Simulation summary

1. rhombohedral CsO3Br (space group R3m, #160), (11-20) face, slab thickness = 12.9 Å: DFT-PBEsol surface energy γ 0.2 J m-2
2. triclinic ordered GaP0.5Sb0.5 (space group P1, #1), indium substitutional on gallium (In_Ga) (site 4 of 6), 1 out of 12: optB86b-vdW (remark: doubtful: it includes the strain energy of another functional's geometry) energy of substitution 0.4 eV
3. tetragonal CaGa4 (space group I4/mmm, #139), lanthanum substitutional on calcium (La_Ca), 1 out of 9: BEEF-vdW DOS within ~0.4 eV of EF 0.257 states/eV per atom
4. SiGeO4 (space group Cmmm), Sb substituting for Si, 1 in 4: PBEsol+D3(BJ) calculated largest Eg near the Fermi energy 1.563 eV, calculated highest occupied to lowest unoccupied eigenvalue gap 0.000 eV
5. Rh8Co (space group I4/mmm), (001) surface, 3.7 Å film: DFT-PBEsol (remark: not the ground state) net spin moment 0.5 μB per atom
6. rhombohedral LaBiRu2O6 (space group R3, #146): TM (remark: doubtful: the average over energy may be far from the value at the Fermi level itself, and can even change the other way) DOS within ~0.4 eV of EF 0.749 states/eV per atom
7. InAu2SbBi2 (space group R3m): DFT-HSE06 calculated bandgap energy 0.0 eV
8. Ti5Nb3CN7 (space group Cm), Bi substituting for Ti (site 3 of 4), 1 in 10: DFT-HSE06 DOS within ~0.4 eV of EF 0.293 states/eV per atom
9. monoclinic Sc2Mn2Ga2C (space group C2/m, #12): DFT-PBEsol (remark: without LO-TO splitting) highest phonon wavenumber at q = 0 (without LO–TO splitting) 805 cm^-1
10. rhombohedral AuAlS2 (space group R-3m, #166): PET-OMat-S+D3(BJ) (machine-learned potential) elastic tensor component C44 3.53 GPa, Poisson's ratio νH in the Hill approximation 0.391, aggregate compressional wave velocity VP 4.292 km/s, polycrystalline transverse sound velocity 1.817 km/s, elastic Debye temperature θD 229.1 K
11. monoclinic Ga3Al2N2SbP2 (space group Cm, #8): DFT (LDA) (remark: doubtful: it includes the strain energy of another functional's geometry) energy of mixing ΔE_mix (reference states: Ga3Al2N2P3 and Ga3Al2N2Sb3, both in space group Cm) 16.35 meV per atom
12. Ag2SnSe3, (010)-cut slab, roughly 13 Å in thickness, a {110} face of the cubic parent, outermost selenium substituted with tellurium: DFT-PBEsol mean nearest-neighbour distance 2.566 Å, thickness d from the bottommost to the topmost atom 11.30 Å, nearest-neighbor distance between a substituted site and the rest of the film 2.695 Å
13. KNbO3 (space group Amm2), Si substituting for O (6-fold site), 1 in 18: AK13 (remark: doubtful: differences from other cells or methods may come from unequal k-meshes, smearings or other settings) highest spin magnetic moment among all atomic sites 0.596 Bohr magnetons
14. scheelite-type calcium molybdate, titanium substitutional on molybdenum (Ti_Mo), 1 out of 8: DD-r2SCANH (remark: doubtful: the run may have ended in a false, metastable or unconverged electronic or spin state) calculated largest Eg near the Fermi energy 3.154 eV, calculated highest occupied to lowest unoccupied eigenvalue gap 0.000 eV, highest spin magnetic moment among all atomic sites 0.462 Bohr magnetons; vs observed: undoped CaMoO4 (I41/a): band gap 3.87 eV (powder, optical band gap)
15. orthorhombic BaSrHfS4 (space group Cmmm, #65): DFT-HSE06 calculated bandgap energy 1.5 eV
16. AlCu, (010)-cut slab, thickness ≈ 8 Å, indices referred to the ordered cell, Sn substituted for the outermost Al: optB86b-vdW workfunction 4.2 eV
17. NaInGe2O6 (space group C2/c), neutral Na-on-In antisite, 40-atom cell, from the pure elements: DFT-HSE06 defect formation enthalpy ΔHf 4.9 eV
18. monoclinic MoIr5 (space group C2/m, #12), (110) face, slab thickness = 10.4 Å: DFT-PBEsol surface energy γ 3.5 J m-2
19. orthorhombic La3LuNi4Sn2 (space group Amm2, #38): DFT-r2SCAN theoretical density 8.200 g/cc, mean nearest-neighbour distance 2.706 Å, length of lattice vector a 3.785 Å, cell parameter along the b axis 10.53 Å, unit cell dimension c 10.81 Å, average nearest-neighbor distance around La (CN = 6) 2.980 Å
20. trigonal NbW3Se7Te (space group P3m1, #156): DFT-r2SCAN DOS within ~0.4 eV of EF 0.269 states/eV per atom
21. tetragonal ordered Sr0.8Ca0.2Te (space group I4/mmm, #139), (110) face, slab thickness = 13.1 Å: DFT-HSE06 calculated smallest valence-to-conduction band gap at the same k-point 2.605 eV
22. tetragonal Zr4AuGa (space group P4/mcc, #124): PET-OMat-S (machine-learned potential) lowest q = 0 optical phonon frequency ν_opt (minus sign if imaginary) 56.65 cm^-1
23. orthorhombic zinc metastannate (space group Pnc2, #30), (010) face, slab thickness = 3.9 Å: DFT-r2SCAN CBM depth below vacuum 5.2 eV
24. tetragonal Ni2AuGa (space group P4/mmm, #123), neutral vacant gold site (Vac_Au), pure-element reservoirs, 32-atom supercell: optB88-vdW (remark: doubtful: it includes the strain energy of another functional's geometry) defect formation enthalpy ΔHf 1.1 eV
25. tetragonal Rb2NiH4 (space group I4/mmm, #139): GAM lowest q = 0 optical phonon frequency ν_opt (minus sign if imaginary) 64.52 cm^-1, ε∞ (isotropic average) 2.874, long-wavelength index of refraction (isotropic average) 1.695
26. orthorhombic La4RuCuAu2 (space group Pmm2, #25): vdW-DF-cx calculated bandgap energy 0.0 eV
27. tetragonal YFe2Ge2 (space group I4/mmm, #139), (100) face, slab thickness = 7.9 Å: DFT-HSE06 (remark: doubtful) workfunction 4.2 eV
28. tetragonal YZnNiGe2 (space group I-4m2, #119), hafnium substitutional on yttrium (Hf_Y), 1 out of 5: MACE-MPA-0 (machine-learned potential) energy of substitution 1.7 eV
29. orthorhombic Ta3W2C5 (space group Immm, #71), (010) face, slab thickness = 6.6 Å: DFT-r2SCAN surface energy γ 1.5 J m-2
30. triclinic ZnN6 (space group P1, #1): DD-r2SCANH calculated largest Eg near the Fermi energy 6.715 eV, calculated highest occupied to lowest unoccupied eigenvalue gap 6.715 eV
31. tetragonal SnTeS (space group P42mc, #105): HSE06+D3(BJ) calculated bandgap energy 0.0 eV
32. rhombohedral CoPtGe4 (space group R-3m, #166), (11-20) face, slab thickness = 4.1 Å: DFT-PBEsol DOS within ~0.2 eV of EF 0.552 states/eV per atom